formula & space group & system & functional & calculated band gap [eV] & expt. \\
\hline
Cd1 Mg3 O6 Zn2 & P3m1 & - & PBE0@PBE & 3.20 & - \\
ordered Sc$_{0.25}$Al$_{0.75}$N & Pm-3m & - & PW91 & 2.10 & - \\
Se5 Te4 & P1 & under biaxial strain of +1.5% in the (100) plane, other dimensions fixed & mBJ & 0.24 & - \\
CrMnP2S6 & C2 & - & DFT (LDA) & 0.00 & - \\
Mo1 P1 Zr1 & P-62m & (0001)-plane biaxial strain: -1.6% & optB88-vdW & 0.00 & - \\
ordered Ga$_{1.5}$Al$_{0.5}$O$_{3}$ & Cm & (001)-plane biaxial strain: -3% & DFT (LDA) & 3.00 & Ga1.5Al0.5O3 (alloy, monoclinic beta, C2/m): band gap 5.15 eV (film, XPS energy loss onset) \\
Pt1 S2 Se2 Zr1 & - & nanosheet, uniaxial ε = +1.5% along the shortest lattice translation & HSE06@PBE & 1.23 & - \\
trigonal tellurium & - & - & GW (G₀W₀@PBE) & 0.47 & band gap 0.34 eV (crystalline Te) \\
Ta1 Zr1 & P-3m1 & - & DFT-r2SCAN & 0.00 & - \\
ordered In$_{2}$Se$_{0.75}$S$_{0.25}$ & P3m1 & - & PBE+D3(BJ) & 0.00 & - \\
CaCdS2O8 & Amm2 & +2.4% uniaxial strain along [100] & HSE06@PBE & 5.35 & - \\
beta-strontium dibromide & - & - & HSE06@PBE & 5.19 & - \\